compound & symmetry & system & method & remark & calculated electronic band gap [eV] & experimental value \\
\hline
Sr5MgSe5S & Cm & - & evGW@r2SCAN & - & 3.98 & - \\
WPt4Pd & Pmmm & - & r2SCAN+rVV10 & - & 0.00 & - \\
Zn$_2$AlBiO$_6$ & R3 & - & HSE06 & - & 2.70 & - \\
CuGaTeSe & Cc & - & HSE06 & - & 1.30 & CuGaTeSe (I-42d): band gap 1.4 eV (film, optical transmittance and reflectance) \\
RbBa$_2$TaO$_5$ & Immm & +1.6% biaxial strain in the (010) plane & r2SCANh & - & 4.38 & - \\
Mn$_2$FeHf$_3$Sb$_6$ & P-31m & - & WC & - & 0.00 & - \\
CdHg$_3$ZnS$_5$ & R3m & - & rVV10 & - & 0.00 & - \\
AuAl & P6$_3$/mmc & on the lattice of AuSn & OFR2 & - & 0.00 & unstrained AuAl (monoclinic B31, P21/m): band gap 0 eV (metallic, no gap) \\
ReNi2 & Cmcm & - & optB86b-vdW & - & 0.00 & - \\
GaAl$_2$N$_2$P & P3m1 & -2.25% uniaxial strain along [11-20] & LDA & - & 0.00 & - \\
LaAgPdAu & Pmmm & - & r2SCAN & - & 0.00 & - \\
1:2 ordered perovskite Ba$_3$CaTa$_2$O$_9$ & - & +3% shear strain between [1-100] and [11-20] & r2SCAN & - & 3.83 & - \\
TiV$_2$Mn$_3$ & P4/mmm & on the lattice of TiNb2Mn3 & PBEsol & doubtful & 0.00 & - \\
CuHg$_2$GaS$_4$ & I-42m & - & r2SCAN0+SOC & - & 2.03 & - \\
MoPAs & Cmc2$_1$ & -2.25% biaxial strain in the (001) plane, other dimensions held & PBEsol & - & 0.00 & - \\
ZrPt$_2$Ag & I4/mmm & - & HSEsol & - & 0.00 & - \\
SrCaS4 & P2/c & - & HSE06 & - & 2.66 & - \\
Nb2Pd & Fmmm & -0.5% biaxial strain in the (100) plane & HSE06 & - & 0.00 & - \\
MgCdZnS3 & Imm2 & - & HISS+SOC & - & 3.56 & - \\
Li2TlGaS4 & I-4 & - & HISS & - & 3.26 & - \\
BaMg$_2$O$_3$ & Immm & +0.8% biaxial strain in the (100) plane & HSE06 & - & 4.72 & - \\
Al$_5$As$_2$Sb$_3$ & R3m & - & GW (G₀W₀@r2SCAN) & - & 1.38 & - \\
Cd$_2$Y & Fd-3m & on the lattice of Mg2Y & r2SCAN & - & 0.00 & - \\
LaCoNiAs$_2$ & F222 & - & HSE06 & - & 0.00 & - \\